γ-CuTi-type TiAg, [110] axis strained by +2.4%, remaining dimensions unchanged; r²SCAN (remark: without LO-TO splitting); top optical phonon: 293 cm-1
GaAl₂BAs₄ (space group Amm2); GFN1-xTB (tight binding) (remark: without LO-TO splitting); top optical phonon: 479 cm-1
tetragonal SrCuO₂, under biaxial strain of -1.6% in the (001) plane; LDA (remark: without LO-TO splitting); top optical phonon: 609 cm-1; vs measured: unstrained SrCuO2 (Cmcm): highest zone-centre phonon = 580 cm⁻¹ (single crystal, polarized far-infrared reflectivity fit)
TaPO5 (space group P4/nmm), at 20 GPa; PBEsol (remark: without LO-TO splitting); top optical phonon: 1274 cm-1
InGaBP₃ (space group P6₃mc); PET-OMAD-S (machine-learned potential) (remark: without LO-TO splitting); top optical phonon: 687 cm-1
MnPd2In (space group Fm-3m), +0.75% biaxial strain in the (001) plane; r²SCAN (remark: without LO-TO splitting); top optical phonon: 184 cm-1
LaAlCl₆ (space group Fm3̄m); HSE06 (remark: without LO-TO splitting); top optical phonon: 354 cm-1
orthorhombic SiS₂, ε_[100] = -1.5%, uniaxial; r2SCAN+D3(BJ) (remark: without LO-TO splitting); top optical phonon: 627 cm-1; vs measured: unstrained SiS2 (bulk chain structure of edge-sharing tetrahedra, Ibam): highest zone-centre phonon = 630 cm⁻¹ (Raman)